Simulation summary

| crystal | symmetry | case | measured | functional | volume per atom [A^3/atom] |
|---|---|---|---|---|---|
| TiRuGa | I4mm | NSP calculation | - | r²SCAN | 14.5 |
| silver aluminium telluride | I-42d | - | volume = 29.31 Å³/atom (diffraction) | r²SCAN | 30.7 |
| ScAl2 | Cmmm | - | - | r²SCAN | 18.0 |
| Y3Ni6Al2 | Im-3m | - | volume = 16.10 Å³/atom (diffraction) | r²SCAN | 15.9 |